DFT results

According to PET-OMat-S (machine-learned potential), AlB₃P₂Bi₂ (Cmm2) (remark: without LO-TO splitting) has a highest zone-center phonon of 681 cm⁻¹. At the AM05 level, ScAgAu (I4mm) shows a volume of 17.9 Å³ per atom. According to DFT-LDA, beta-ZrNBr has a volume of 17.9 Å³ per atom. In the lab, ZrNBr (Pmmn) shows a volume of 21.37 Å³/atom (diffraction). At the HSE12+SOC level, Sn2Pb2SeTe3 (R3m) (remark: doubtful: the gap is so narrow that the bands may be crossed or inverted) shows a computed smallest direct gap of 0.163 eV. At the r2SCAN+D3(BJ) level, Mg2LuNbO6 (R3) shows a mean electronic relative permittivity of 4.095, a long-wavelength refractive index (mean over directions) of 2.024 and a birefringence (extraordinary less ordinary index) of -0.037. According to r2SCAN meta-GGA, rhombohedral double perovskite Ba₂BiTaO₆ (at 15 GPa) has a lowest optical phonon at the zone centre (negative if imaginary) of 45.43 cm⁻¹, a mean electronic relative permittivity of 5.204, a long-wavelength refractive index (mean over directions) of 2.281 and a birefringence (extraordinary less ordinary index) of -0.027. According to GFN1-xTB (tight binding), GaAl₂BP₄ (Pmm2) (at 3 GPa) has a volume of 18.5 Å³ per atom. At the GGA-PBEsol level, Ga3SbNAs3 (Amm2) shows a density of states within about 0.2 eV of the Fermi level of 0.336 states/eV per atom. According to GGA-PBEsol, RhAsSe (P2₁3) has a formation energy of -0.62 eV per atom. According to MACE-MPA-0 (machine-learned potential), KCsAl₂Si₂ (P4mm) has a formation energy of -0.07 eV per atom. According to HSE06 hybrid DFT, Ta₈Zr₃Nb (C2/m) has a formation energy of 0.11 eV per atom. According to r2SCAN meta-GGA, AgCu₇ (Fm3̄m) has an electron-phonon coupling constant λ of 0.148 and an electrons' mean free path at 300 K of 34.28 nm. According to optB88-vdW, CrB-type YGe (-2.4% uniaxial strain along [100]) (remark: doubtful) has an energy relative to the unstrained cell of 4.066 meV/atom. According to MACE-MPA-0 (machine-learned potential), Y₂CuAgC (P4/mmm) has a volume of 19.3 Å³ per atom. According to SevenNet-l3i5 (machine-learned potential), Mo3B4 (Immm) has a lowest optical phonon at the zone centre (negative if imaginary) of 73.67 cm⁻¹. At the DFT-LDA level, VPd₅Zn (P4/mmm) shows a volume of 14.5 Å³ per atom. According to r2SCAN+rVV10, BaSrPb₄As₄ (P2/m) (remark: doubtful: the gap is so narrow that the bands may be crossed or inverted) has a computed smallest direct gap of 0.022 eV. At the HSE12s level, Cs2GeF4Br2 (I4/mmm) shows a shear modulus (Hill average) of 4.20 GPa, a Young's modulus (Hill average) of 11.30 GPa, an elastic constant C11 of 26.57 GPa, an elastic constant C12 of 7.67 GPa, an elastic constant C13 of 7.55 GPa and an elastic constant C33 of 15.07 GPa. According to r2SCAN+D3(BJ), AgAuSrSnCl6 (R3) has a hole mass (harmonic mean over directions) of 2.351 m_e and a highest zone-centre vibration of the computed cell of 240.8 cm⁻¹. At the r2SCAN meta-GGA level, Sr₂ZnCdO₂S₂ (Cm) shows a density of 4.474 g/cm³, a mean distance to the nearest neighbour of 2.220 Å, a lattice constant a of 13.85 Å, a lattice constant b of 3.976 Å, a lattice constant c of 6.058 Å and a β of the conventional cell of 91.56 °. According to TPSSh, InBN2 (P-4m2) (-1.5% biaxial strain in the (110) plane) has a computed band gap of 1.51 eV. At the HSE06 hybrid DFT level, wurtzite ZnTe (P63mc) (+3% biaxial strain in the (11-20) plane) shows a lattice constant a of 4.414 Å, a lattice constant c of 7.346 Å, a density of 5.301 g/cm³, a mean distance to the nearest neighbour of 2.681 Å, a shortest distance from Zn to its first shell of neighbours of 2.681 Å and a longest distance from Zn to its first shell of neighbours of 2.726 Å. In the lab, unstrained ZnTe (hexagonal high-temperature form, P63mc) shows a = 4.31, c = 7.09 Å (high-temperature form, above 430 C). In the lab, unstrained ZnTe (sphalerite, F-43m) shows a density of 5.668 g/cm³. At the HSE06+D3 level, ZrS₃ (P2₁/m) (remark: without LO-TO splitting) shows a highest zone-center phonon of 560 cm⁻¹. In experiments on ZrS3 (P21/m), the highest zone-centre phonon is 527 cm⁻¹ (298 K, Ag mode, Raman). According to GGA-PBEsol, GaAl₂P₃ (Imm2) (remark: without LO-TO splitting) has a highest zone-center phonon of 440 cm⁻¹. According to PBEsol+DMFT, MnPtNi₄ (Cmmm) (-1.5% uniaxial strain along [100]) has a largest lasting moment of a d shell in the paramagnet of 3.673 μB and a largest instantaneous moment of a d shell of 3.816 μB. At the HSE06+D3(BJ) level, SeO3 (P21/c) shows a computed band gap of 4.83 eV. According to r2SCAN+D3(BJ)-ATM, CaTeO₄ (P2/c) has a volume of 13.0 Å³ per atom. Measurements on CaTeO4 (Pna21) find a volume of 16.87 Å³/atom (293 K, diffraction). According to r2SCAN meta-GGA, Mg₅ZnO₆ (Amm2) has a volume of 11.0 Å³ per atom. According to r2SCAN meta-GGA, ε-Bi₂O₃ (Pccn) (+3% biaxial strain in the (100) plane) has a longest distance from Bi to its first shell of neighbours of 2.669 Å and a strain normal to the (100) plane of -3.461 %. At the r2SCAN meta-GGA level, TiCrRu₅Ir (Amm2) (at 12 GPa) (remark: without LO-TO splitting) shows a highest zone-center phonon of 265 cm⁻¹. According to GGA-PBEsol, t-HfO₂ has a mean electronic relative permittivity of 5.180, a long-wavelength refractive index (mean over directions) of 2.276 and a birefringence (extraordinary less ordinary index) of -0.111. Experiment gives HfO2 (phase not stated) an electronic permittivity of 4 (from refractive index squared) and a refractive index of 1.95 (infrared). According to GGA-PBEsol, TiV₂TaC₄ (R3m) has a bulk modulus of 312 GPa.